Calculated properties

the iridium telluride IrTe<sub>2</sub> (C2/m) was studied in PW91, where its electronic DOS in a window of about ±0.2 eV centered on the Fermi energy equals 0.248 states/eV per atom.
Mo1 S2 Ta1 Te2 (P-6m2) was studied in vdW-DF-cx, where its atomic volume equals 22 A^3/atom.
As1 Ga5 N2 P2 (R3m) (+1% uniaxial strain parallel to [0001]) was studied in GGA-PBE, where its electronic DOS in a window of about ±0.2 eV centered on the Fermi energy equals 0.061 states/eV per atom, its strain energy equals 0.897 meV per atom and its stress along the uniaxial loading direction (positive for tension) equals 1.725 GPa.
A 2D sheet of Ge1 S6 Sn2 was studied in GGA-PBEsol, where its CBM depth below vacuum equals 5.5 eV.
Within r²SCAN, a sheet of ScBiSb2Te6 (remark: doubtful) is found to have a CBM depth below vacuum of 3.9 eV.
B1 Ni6 Pb2 (P-62m) was studied in r²SCAN, where its total density of states (TDOS) at E<sub>F</sub> equals 0.491 states/eV per atom.
the vanadium titanium silicide VTi<sub>3</sub>Si<sub>8</sub> (Amm2) (at the lattice parameters of HfTi<sub>3</sub>Si<sub>8</sub>) was studied in DFT-LDA, where its calculated band gap E<sub>g</sub> equals 0.0 eV.
the magnesium cadmium sulfide MgCdS<sub>2</sub> (P3m1) (at the lattice parameters of MgCdSe<sub>2</sub>) was studied in GGA-PBE, where its mean nearest-neighbour distance equals 2.618 Å and its average distance from the S site to its 4 nearest neighbors equals 2.641 Å.
WMoS2Se2 (P-6m2) was studied in GFN1-xTB (tight binding), where its elastic modulus C<sub>13</sub> equals 11.97 GPa, its elastic modulus C<sub>33</sub> equals 78.22 GPa, its elastic modulus C<sub>44</sub> equals 9.30 GPa and its Poisson's ratio (Voigt–Reuss–Hill average) equals 0.267.
Within SevenNet-0 (machine-learned potential), As5 In8 P3 (Pm) (ordered Pm structure with 46% unlike-atom pairs) is found to have a min. optical phonon freq. at Γ (imag. as negative) of 45.68 1/cm.
Within SevenNet-0 (machine-learned potential), Al1 As3 Ga3 P1 (Pm) is found to have a formation enthalpy of -0.4 eV/atom.
GaAlN2 (Pmn21) (-0.8% biaxial strain in the (001) plane) was studied in r²SCAN, where its calculated band gap E<sub>g</sub> equals 3.4 eV.
Within GGA-PBEsol, Ge1 O8 Si3 (Pmm2) is found to have an atomic volume of 8 A^3/atom.
Within GGA-PBEsol, AlH3 (R-3c) is found to have an electron band mass of 0.32 m_0.
intermetallic AuGa<sub>3</sub> (Amm2) (+4.5% isotropic strain within the (001) plane) was studied in GGA-PBE, where its electronic DOS in a window of about ±0.2 eV centered on the Fermi energy equals 0.373 states/eV per atom.
Within GLLB-SC, Pb6 S1 Se2 Te3 (P3m1) is found to have an orientationally averaged effective hole mass (harmonic average) of 0.619 m_0.
A 2D sheet of Se1 Sn1 Te1 was studied in GGA-PBE, where its mean nearest-neighbour distance equals 2.839 Å, its height difference Δz between the highest and lowest atoms equals 3.409 Å, its lattice constant a equals 3.989 Å and its average distance from the Sn site to its 6 nearest neighbors equals 2.867 Å.
Within GGA-PBE, Mn2 O1 Se1 (I-4m2) (remark: not the ground state) is found to have a magnetization M of 1.6 Bohr magnetons per atom.
the rubidium gold selenide RbAu<sub>3</sub>Se<sub>2</sub> (P-3m1) was studied in WC, where its atomic volume equals 28 A^3/atom. In the lab, RbAu3Se2 (P-3m1) shows a volume of 28.17 Å³/atom (diffraction).
Bi1 Sb1 Sn1 Te4 (I-4m2) was studied in DFT-LDA, where its formation enthalpy equals 0.0 eV/atom.
Within r²SCAN, O8 Si1 Sn1 Ti2 (Pmmm) (under an applied pressure of 4 GPa) is found to have a distance from O to its farthest first-shell neighbor of 2.063 Å and a ΔV/V of -1.613 %.
In4P3Sb (R3m) was studied in GGA-PBEsol (remark: without LO-TO splitting), where its highest-frequency Γ mode without LO–TO splitting equals 314 1/cm.
B1 TiC (under an applied pressure of 6 GPa) was studied in PET-OMat-S (machine-learned potential) (remark: without LO-TO splitting), where its highest-frequency Γ mode without LO–TO splitting equals 493 1/cm.
the indium gallium aluminum nitride In<sub>2</sub>GaAlN<sub>4</sub> (Cm) (+0.75% uniaxial strain parallel to [100]) was studied in GFN1-xTB (tight binding), where its atomic volume equals 15 A^3/atom.